Experiment gives CuInS2 (I-42d) a formation enthalpy of -221.7 kJ/mol. With DFT (PBEsol), we obtain for chalcopyrite CuInS2 (I-42d) a formation energy of -0.51 eV per atom.